First-principles data

Q: What does the study of a defect (r2SCAN, against HSE06's band edges) give for interstitial P in YScO3 (Ibca)?
A: The defect's formation energy in mid-gap, under the growth that favours it is 2.82 eV and the interstitial's formation energy in mid-gap, from its element is 2.75 eV.

Task: estimate the r2SCAN meta-GGA result for O1 Zn12 Zr12 (#216) (ISPIN = 1).
Answer: density 7.25 g/cm³, cohesive energy 4.08 eV/atom and states at Fermi level 0.774 per eV per atom

Q: What does r2SCAN meta-GGA give for the (110) surface of sulvanite Cu3NbTe4 (#215)?
A: The surface energy is 0.54 J/m².

Task: estimate the MS2 result for ordered Ta0.4Nb0.6 (#69).
Answer: theoretical band gap 0.00 eV

Q: What does r2SCAN meta-GGA give for Er2CBi (P63/mmc)?
A: The volume is 21.9 Å³ per atom.

Q: What does r2SCAN meta-GGA give for the (112) surface of Co1 Ga8 Y2 (#123) (ISPIN = 1)?
A: The surface energy is 1.10 J/m².

Q: What does G₀W₀@r2SCAN give for zinc telluride (ZnTe)?
A: The theoretical band gap by G0W0 is 2.56 eV.
Experimentally, it has a band gap of 2.39 eV (2 K).

Q: What does r2SCAN meta-GGA give for ordered ZnSiSb1.5P0.5 (#5)?
A: The bulk modulus is 64 GPa.

Q: What does r2SCAN meta-GGA give for Zr5Sn3C (P63/mcm)?
A: The net magnetic moment is 0.00 μB per atom.

Task: estimate the r2SCAN meta-GGA result for Ce2 Co12 P7 (#174).
Answer: shear modulus 104 GPa and Young's modulus 267 GPa

Q: What does r2SCAN meta-GGA give for Co1 Cu1 Zr4 (#124)?
A: The density is 7.21 g/cm³, the energy above competing phases is 29 meV/atom, the cohesive energy is 5.37 eV/atom and the states at Fermi level is 0.96 per eV per atom.

Q: What does r2SCAN+U give for the (010) surface of vanadium monoxide (VO) (#59)?
A: The adsorption energy of H2O on a metal or metalloid ion is -0.71 eV, the adsorption energy of CO on a metal or metalloid ion is -1.25 eV and the adsorption energy of CO on a metal or metalloid ion less that of H2O is -0.54 eV.

Task: estimate the r2SCAN meta-GGA result for ZrIr2Si2 (P4/nmm).
Answer: volume 15.7 Å³ per atom

Task: estimate the r2SCAN meta-GGA result for Ca4Cu3Al (Pmm2).
Answer: bulk modulus 38 GPa

Q: What does r2SCAN meta-GGA give for Bi6 Mo1 O12 (#148)?
A: The density is 8.76 g/cm³, the energy above competing phases is 30 meV/atom and the cohesive energy is 4.26 eV/atom.

Q: What does r2SCAN+rVV10 give for Nb3 Sb2 Te5 (#217)?
A: The bulk modulus is 102 GPa.

Task: estimate the the study of a defect (r2SCAN, against HSE06's band edges) result for an iron interstitial in Cu2 S2 Se2 Sn1 Zn1 (#42).
Answer: defect's formation energy in mid-gap, under the growth that favours it 2.30 eV and interstitial's formation energy in mid-gap, from its element 1.73 eV

Task: estimate the r2SCAN meta-GGA result for Co1 Nb1 Ru1 (#194).
Answer: net magnetic moment 0.00 μB per atom

Q: What does r2SCAN+rVV10 give for antiperovskite Sc3AlC (Pm-3m)?
A: The bulk modulus is 108 GPa.

Q: What does r2SCAN meta-GGA give for Ga1 Ni2 Y2 (#71)?
A: The volume is 18.4 Å³ per atom.

Q: What does r2SCAN+rVV10 give for Fe1 S6 Ta2 (#162)?
A: The exfoliation energy is 22.1 meV/Å² and the exfoliation energy without the dispersion term is 4.8 meV/Å².

Task: estimate the HSE06 hybrid DFT result for hexagonal perovskite Ba5Ta4O15.
Answer: theoretical least direct gap 4.54 eV

Task: estimate the r2SCAN meta-GGA result for a chlorine interstitial in B2 Rh2 Sr1 (#70).
Answer: binding energy of one added Cl atom -2.20 eV, volume that one added Cl atom takes up 17.6 Å³ and change of the cell's net moment with one Cl atom added 0.00 μB

Task: estimate the optB86b-vdW result for Al16 As15 S48 Sb1 (#8).
Answer: net magnetic moment 0.00 μB per atom